PBE run on (111) facet of Ni at T = 150 °C finished: lowest exchange energy with the second layer = 0.00 eV, CO adsorption energy = -1.87 eV, C-O stretch of atop CO = 2040 cm⁻¹, CO coverage = 0.50 ML
DFT-r2SCAN run on Cu5Ga3S7 (Cm) finished: density = 4.63 g/cm³, energy above competing phases = 36 meV/atom, cohesive energy = 3.82 eV/atom
DFT-PBEsol run on InP (1.1 µm, 1e15 cm⁻³ doping) finished: energy above the binaries = 0.0 meV per atom
DFT-r2SCAN run on Mg3Pt4Zn (P4/mmm) finished: energy of formation = -0.84 eV/atom
DFT-r2SCAN run on Ca2PO4Br (Pbcm, #57) finished: density = 3.58 g/cm³, energy above competing phases = -6 meV/atom, cohesive energy = 5.53 eV/atom
DFT-HSE06 run on potassium actinium rhodium arsenide KAcRh4As4 (Cmmm, #65) finished: calculated band gap = 0.00 eV
DFT-r2SCAN run on wurtzite GeSi (P63mc, #186) finished: net moment = 0.00 μB/atom
DFT-PBE run on Pa3O4N2Br (R-3m, #166) finished: density = 9.32 g/cm³, energy above competing phases = -61 meV/atom, cohesive energy = 7.33 eV/atom
DFT-HSE06 run on Ga2SeS2 (Imm2, #44) finished: calculated least direct gap = 1.84 eV
DFT-r2SCAN run on Sm3Ni2RuAl3 intermetallic (P-62m, #189) (remark: 4f moments left out) finished: net moment = 0.00 μB/atom
PBEsol run on Si: silicon with 1 Na added and 3 Si removed, in charge state −1, structure d7a23c finished: energy from the start = -0.73 eV
r2SCAN+rVV10 run on LiZrTe2 (P-3m1), (0001) surface finished: work function = 2.49 eV
r2SCAN+rVV10 run on SrBe2N2 (I4/mcm) finished: volume = 11.7 Å³/atom; vs experiment: volume 11.93 Å³/atom (diffraction)
PBEsol Born-Oppenheimer dynamics run on Cd PKA in GaP (ε = +0.8%) finished: displacement threshold = 6.81 eV
r2SCAN+rVV10 run on alpha-lead orthovanadate (C2, #5), (001) facet finished: semilocal ionisation energy = 5.77 eV, semilocal electron affinity = 2.64 eV
PBE spin-spin tensor run on NV⁻ center in diamond with Si at the back site under (+1, −2, −0.5)% strain finished: zero-field splitting D = 2783 MHz, rhombic splitting E = 160 MHz
DD-r2SCANH run on BeAl2O4 (Fd-3m) finished: excess of the least direct gap over the band gap by DD-r2SCANH = 0.00 eV
PBE phonon scattering with HSE06-matched bands in an energy-diffusion equation run on Ga2AsP (1.1 µm, 1e15 cm⁻³ doping) finished: electrons' drift velocity at breakdown = 0.603 10⁷ cm/s
PBE-D3 run on SnMe2(OCH2CF3)2, 250 °C finished: reaction energy on oxide = -0.18 eV, log10 of the selectivity for oxide = 0.03, log10 of the exposure that coats the hole, in Pa·s = 1.91, log10 of the slower surface's coated share = 0.00
PBEsol barriers and modes in the five-frequency model run on Hf in Cu at 175 °C and −1.5 GPa (remark: positive pressure is hydrostatic tension) finished: log10 of the solute's D in cm²/s = -22.43
DFT-r2SCAN run on TiNi2Si2 (I4/mmm) finished: energy of formation = -0.65 eV/atom
r2SCAN run on GaIn3As4 on Ga2AsSb at +0.5% strain, cation first (remark: positive if it keeps its carrier in the second material) finished: valence band offset = 0.371 eV, conduction band offset = -0.272 eV
DFT-r2SCAN run on Nb3Os2CuSn3 intermetallic (P-62m, #189) finished: volume = 17.3 Å³/atom
HSE06 with spin-orbit coupling run on HgNaPO4 (Cmcm, #63) finished: calculated band gap = 3.27 eV